According to MS1, Au2AgAsS4 (space group Pmn2_1, #31) has a theoretical min. direct gap of 1.231 eV.
Measurements on C8H7Cl4N2O2 (P21/m) find a = 3.793, b = 16.716, c = 8.855 Å (single crystal, 100 K, single-crystal X-ray diffraction, on the paper's own axes). At the r²SCAN+D3(BJ) level, C8H7Cl4N2O2 (space group P21/m) (at 3 GPa) shows a cell length a of 3.557 Å, a b-axis length of 16.11 Å, a unit-cell parameter c of 8.478 Å, a ρ of 2.132 g/cc, an average distance from each atom to its closest neighbor of 1.266 Å and a min. H–1NN distance of 1.013 Å.
At the SevenNet-l3i5 (machine-learned potential) level, AlCoSc2O6 (space group R3, #146) shows a bulk elastic modulus of 163 GPa.
According to rVV10, Kr (space group Im-3m) (remark: doubtful: two programs disagree under rVV10) has an atomic volume of 43.1 Å3/atom.
At the MACE-MPA-0 (machine-learned potential) level, AuAgNi2W2 (space group Imma, #74) shows an E_f of 0.07 eV per atom.
At the DFT-r2SCAN level, UNi4Al (space group F-43m) (+1% biaxial strain in the (001) plane) shows a ρ of 10.40 g/cc, an average distance from each atom to its closest neighbor of 2.520 Å, a min. Al–1NN distance of 2.797 Å, a largest Al–ligand distance in the first coordination shell of 2.959 Å and a strain component in the direction normal to (001) of -1.208 %.
According to PBEsol+D3(BJ), Ag2CaSrO4 (space group C2/c, #15) has an effective mass of electrons of 0.45 m₀.
At the DFT-HSE06 level, Fe2MoVAs4 (space group Pm, #6) shows a density of electronic states g(E) within roughly 0.2 eV on either side of the Fermi level of 0.276 states/eV per atom, a near-EF spin polarization of 29.96 % and a maximum spin magnetic moment on a single atom of 3.008 Bohr magnetons.
At the DFT-PBEsol level, MgCdHgS3 (space group C2221) shows an effective mass of electrons of 0.14 m₀.
According to RPA@r²SCAN, cubic double perovskite TaAlSr2O6 has an E_f of -3.39 eV per atom.
According to DFT (LDA), ZnPtVLi (space group F-43m, #216) (at the lattice parameters of LiNbPtZn) has a bulk elastic modulus of 111 GPa.
At the DFT-PBEsol level, NiPrSi (space group P4/nmm, #129) shows a theoretical band-gap energy of 0.00 eV.